Calculated properties

SbVC$_2$ [R3m, rhombohedral], atomically thin sheet, 2 layers by LDA (remark: doubtful) => ionisation energy 6.0 eV
zinc-blende CdTe [F-43m], neutral Cd-on-Te antisite, 32-atom cell by LDA => average outward displacement of the defect's nearest neighbors 0.002 Å, maximum displacement of a host atom from its unrelaxed position 0.011 Å
RbKCl2 [P4/mmm], (110) surface, 9.4 Å film by PBEsol => ionisation energy 6.1 eV
Hf$_2$Ti$_2$C$_3$N [R3m, rhombohedral] by PBEsol => cell parameter a 3.144 Å, unit-cell parameter c 30.62 Å
Ta$_6$C$_2$N [P312, trigonal], neutral Ta vacancy (V$_{\mathrm{Ta}}$), 27-atom cell by PBE => average outward displacement of the defect's nearest neighbors -0.014 Å, maximum displacement of a host atom from its unrelaxed position 0.140 Å
Pd2GeSi [Pmn21], (100) surface, 8.7 Å film by PBE => mean NN distance 2.450 Å, separation of the film's two opposite outermost atomic planes 6.992 Å, minimum nearest-neighbour distance 2.375 Å
SnGeSi$_4$N$_8$ [Pm, monoclinic] by PBEsol => cell parameter a 7.895 Å, unit-cell parameter b 3.019 Å, unit-cell parameter c 7.924 Å, β (conventional cell) 119.9 °
ScCuOTe [Pmm2, orthorhombic], neutral antisite Cu on the Sc sublattice (Cu$_{\mathrm{Sc}}$), 32-atom cell by PBE => average outward displacement of the defect's nearest neighbors -0.025 Å, maximum displacement of a host atom from its unrelaxed position 0.124 Å
NbFeCoSi [F$\bar{4}$3m, cubic], (110) surface plane, 4.1 Å film by PBEsol => electron work function 4.3 eV
lithium indium double tungstate [P2, monoclinic] by PET-OMat-S (machine-learned potential) => volume per atom 12 A^3/atom [measured: LiInW2O8 (C2/c): volume 11.47 Å³/atom (293 K, diffraction)]
RuIrO$_4$ [Cmmm, orthorhombic], Sb incorporated on the Ir sublattice (Sb$_{\mathrm{Ir}}$), 1 in 4 by r2SCAN => density of electronic states g(E) within roughly 0.4 eV on either side of the Fermi level 0.450 states/eV per atom
Sc$_2$YInO$_6$ [R3, rhombohedral], neutral In interstitial (In$_{\mathrm{i}}$), 40-atom cell by PBE0 => computed E$_{gap}$ (HOMO-LUMO) 2.049 eV, total spin moment m$_s$ of the cell 1 μB, largest atomic spin magnetic moment 0.083 μB
Ti$_4$C$_3$N [Pm$\bar{3}$m, cubic], F incorporated on the N sublattice (F$_{\mathrm{N}}$), 1 in 4 by PBEsol => ΔE$_{sub}$ -0.9 eV
InAl$_3$O$_6$ [R3, rhombohedral] by RPBE+D3 (remark: doubtful: it includes the strain energy of another functional's geometry) => ΔE$_f$ -2.5 eV atom⁻¹
GeSi$_4$C$_4$Sn [Cm, monoclinic], neutral C interstitial (C$_{\mathrm{i}}$), 30-atom cell, from the pure elements by PBE => E$_{form}$ 3.0 eV
B20 cobalt monosilicide [P2$_1$3, cubic], (001) surface plane, 11.1 Å film by PBEsol (remark: doubtful: it includes the strain energy of another functional's geometry) => E$_{surf}$ 2.4 J m-2
InSbTe$_3$ [R3m, rhombohedral], atomically thin sheet, 3 layers by PBE+D3(BJ) (remark: doubtful) => density of electronic states g(E) within roughly 0.2 eV on either side of the Fermi level 0.154 states/eV per atom
ThCu$_2$H$_2$ [P6/mmm, hexagonal], neutral Th vacancy (V$_{\mathrm{Th}}$), 30-atom cell, from the pure elements by SevenNet-l3i5 (machine-learned potential) => E$_{form}$ 3.7 eV
chromium(III) tantalate [Cmmm, orthorhombic], (010) surface plane, 13.1 Å film by PBEsol => density of electronic states g(E) within roughly 0.2 eV on either side of the Fermi level 0.146 states/eV per atom, near-E$_F$ spin polarization 99.92 %
Mg$_2$Zn$_5$O$_7$ [R3m, rhombohedral], Cu incorporated on the Zn sublattice (Cu$_{\mathrm{Zn}}$) (site 5 of 5), 1 in 15 by AM05 (remark: doubtful: it includes the strain energy of another functional's geometry) => ΔE$_{sub}$ 2.6 eV
MnP-type platinum monosilicide, (001) surface plane, 9.0 Å film by PBE => mean NN distance 2.422 Å, separation of the film's two opposite outermost atomic planes 8.044 Å, minimum nearest-neighbour distance 2.390 Å
KLiBiNbO6 [R3] by MACE-MPA-0 (machine-learned potential) (remark: doubtful: the cell and its end members may not have kept one structure) => enthalpy of mixing ΔH$_{mix}$ from the R3 end members Li$_2$BiNbO$_6$ and K$_2$BiNbO$_6$ 57.97 meV per atom
TaNbWC3 [I4mm], (110) surface, 6.6 Å film by LDA => mean NN distance 2.104 Å, separation of the film's two opposite outermost atomic planes 4.616 Å, minimum nearest-neighbour distance 1.998 Å
CSi$_2$ [C2/m, monoclinic], (010) surface plane, 8.1 Å film by PBE => electron work function 4.5 eV
AlGa$_5$As$_6$ [Cm, monoclinic] by PBE0 => computed largest gap near E$_F$ 2.034 eV, computed E$_{gap}$ (HOMO-LUMO) 2.034 eV
PbI2 [P63mc], neutral I vacancy (site 3 of 4), 36-atom cell, Pb-rich by SevenNet-0+D3(BJ) (machine-learned potential) => E$_{form}$ 0.3 eV
Ta4V [Fmmm], (010) surface, 6.9 Å film by PBE => electron work function 4.3 eV
Ge$_4$Te$_3$Se, Sb incorporated on the Te sublattice (Sb$_{\mathrm{Te}}$) (site 2 of 2) in a sheet, 8.33% Sb by PBE => electron work function 4.3 eV
Rb$_2$TeBr$_5$Cl [I4mm, tetragonal] by r2SCAN => computed band gap 2.2 eV
CaNiZnP$_2$ [I$\bar{4}$m2, tetragonal] by PBE => density of electronic states g(E) within roughly 0.4 eV on either side of the Fermi level 0.419 states/eV per atom
chalcopyrite silver gallium disulfide [I$\bar{4}$2d, tetragonal] by revPBE+D3(BJ) => computed largest gap near E$_F$ 1.028 eV, computed E$_{gap}$ (HOMO-LUMO) 1.028 eV [measured: band gap 2.76 eV (298 K)]
dirubidium manganese tetrafluoride [Fmmm, orthorhombic] by PBEsol => largest atomic spin magnetic moment 4.487 μB